Calculated properties

Compound  Symmetry  Case  experiment  Theory  Remark  Result
Mo2V2S7Se  Pm  -3% uniaxial strain along [001], other dimensions held  -  r2SCAN+rVV10  -  magnetic moment 0.1 μB per atom
MoW  P4/mmm, no. 123  -  -  GGA-PBE  -  volume 16 Å³ per atom
hcp silver  -  under biaxial strain of -2% in the (0001) plane  -  SCC-DFTB (tight binding)  -  density of states within about 0.2 eV of the Fermi level 0.342 states/eV per atom; mean Fermi velocity 11.59 10⁵ m/s; energy relative to the unstrained cell 6.105 meV/atom; mean in-plane stress, positive in tension -2.277 GPa
HfVMn  Imma, no. 74  -2% [001] uniaxial strain  -  WC  -  calculated band gap 0.0 eV
CuCl2  -  sheet, +3% uniaxial strain in its plane, at right angles to a shortest lattice vector  -  SevenNet-0 (machine-learned potential)  -  energy relative to the unstrained cell 0.712 meV/atom; uniaxial stress, positive in tension 0.188 N/m
trimolybdenum phosphide  I-42m, no. 121  +1.6% [100] uniaxial strain  unstrained Mo3P (I-42m): band gap = 0 eV (a metal, no gap)  GGA-PBE  -  calculated band gap 0.0 eV
Cd2Zn2S3Se  P3m1, no. 156  -  -  GGA-PBEsol  doubtful  static dielectric constant 10
ZrScInC  P-6m2, no. 187  -  -  GGA-PBEsol  -  density of states within about 0.2 eV of the Fermi level 0.608 states/eV per atom